Calculated properties

Calculations on MoGe2 [P6222] with DFT-PBEsol yield an atomic volume of 14.8 A^3/atom. Experimentally, MoGe2 (Pnma) has a volume of 15.65 Å³/atom (diffraction).

Calculations on MgAuSb [F-43m] with SevenNet-l3i5 (machine-learned potential) yield an atomic volume of 23.5 A^3/atom.

With DFT-PBEsol, we obtain for SrGaAlSe4 [P4/nbm] an atomic volume of 26.0 A^3/atom.

Calculations on Fr2TaOCl5 [I4mm] with DFT-HSE06 yield an atomic volume of 33.3 A^3/atom.